Computed values

## AlMn [P4/mmm], +1.2% biaxial strain in the (001) plane
PET-OMat-S (machine-learned potential) results
remark: not the ground state; doubtful: it relaxed to a cell whose proportions differ from the given one's by over 8%
energy relative to the unstrained cell: 3.112 meV/atom
mean in-plane stress, positive in tension: 2.769 GPa

## zircon-type VScO4, -3.6% uniaxial strain along [001]
r2SCANh results
calculated band gap: 4.08 eV
lab value: unstrained VScO4 (I41/amd): optical gap 3.49 eV (77 K, lowest band of the luminescence excitation spectrum)